hexagonal cadmium telluride, -0.5% uniaxial strain parallel to [0001] / HSE06 / theoretical min. direct gap: 1.562 eV / E_strain: 0.150 meV atom⁻¹ / uniaxial stress (tension positive): -0.274 GPa; vs lab value: CdTe (P63mc): band gap = 1.47 eV (film, UV-Vis absorption)
In3Cd3P3Se2S (Cm) / DD-r2SCANH / theoretical min. direct gap: 1.677 eV